r2SCAN+SOC predicts that orthorhombic Cu3Si [Cmmm, #65] has a calculated Eg of 0.0 eV. hybrid DFT (HSE06) gives orthorhombic Nb2Ir3 [Immm, #71] a calculated Eg of 0.0 eV. PBE0-1/3 gives orthorhombic Y2ScInN4 [Pmm2, #25] (uniaxial [001] strain of -2.4%) a calculated Eg of 3.2 eV. CAM-B3LYP predicts that monoclinic SnPbS2 [Pm, #6] has a calculated Eg of 3.3 eV. Measurements on SnPbS2 (Pnma) find an optical gap of 1.05 eV. HSE06+D3(BJ) predicts that monoclinic Zr4S5Se3 [Pm, #6] has a calculated Eg of 1.0 eV. DFT (r2SCAN) predicts that tetragonal GaBP2 [P-4m2, #115] (+1.6% [100] uniaxial strain, lateral dimensions fixed) has a calculated Eg of 0.7 eV. hybrid DFT (HSE06) gives Pt2Te [P63/mmc] a calculated Eg of 0.0 eV. vdW-DF-C09 gives monoclinic W2MoS6 [Cm, #8] ((001) biaxial strain, ε = +2.4%) a calculated Eg of 0.9 eV. HSE03 predicts that Zn2Co2N [P4/mmm] has a calculated Eg of 0.0 eV. hybrid DFT (HSE06) predicts that tetragonal V2Sn [I4/mmm, #139] (P = 3 GPa) has a calculated Eg of 0.0 eV. DFT (r2SCAN) gives monoclinic CdZn3S3Te [Cm, #8] (uniaxial [100] strain of +1.5%) a calculated Eg of 0.7 eV. hybrid DFT (HSE06) gives rhombohedral In2Ga2AlAs5 [R3m, #160] (fixed In2Ga2AlP5 cell) a calculated Eg of 1.3 eV. DD-r2SCANH predicts that monoclinic Cs3RbAu2P2 [Pm, #6] has a calculated Eg of 1.7 eV. hybrid DFT (HSE06) gives tetragonal GaAl4P5 [I-4, #82] a calculated Eg of 2.3 eV. hybrid DFT (HSE06) predicts that tetragonal DyVO4 [I41/amd, #141] has a calculated Eg of 3.9 eV. Measurements on DyVO4 (I41/amd) find a band gap of 3.72 eV (powder, diffuse reflectance). GW (G0W0 from HSE06) gives trigonal NaAlS2 [P-3m1, #164] a calculated Eg of 4.6 eV. hybrid DFT (HSE06) predicts that Cu3SbS2Te2 [Cmm2] (on the lattice of Cu3VS2Te2) has a calculated Eg of 0.0 eV. MS-B86bl predicts that triclinic Ba2LaRuO6 [P-1, #2] (P = 4 GPa) (remark: not the ground state) has a calculated Eg of 0.6 eV. r2SCANh predicts that CaCu2SiS4 [I-42m] has a calculated Eg of 2.9 eV. r2SCAN50 gives In2GaAl2Sb5 [Imm2] a calculated Eg of 2.9 eV. hybrid DFT (HSE06) gives hexagonal IrIn2 [P-62m, #189] a calculated Eg of 0.0 eV. revM06 gives cubic Ca3MgTe4 [Pm-3m, #221] a calculated Eg of 2.4 eV. rev-vdW-DF2 gives tetragonal ScHfZnCd [P4mm, #99] a calculated Eg of 0.0 eV. DFT (r2SCAN) predicts that orthorhombic Al4PAsSb2 [Pmm2, #25] has a calculated Eg of 1.3 eV.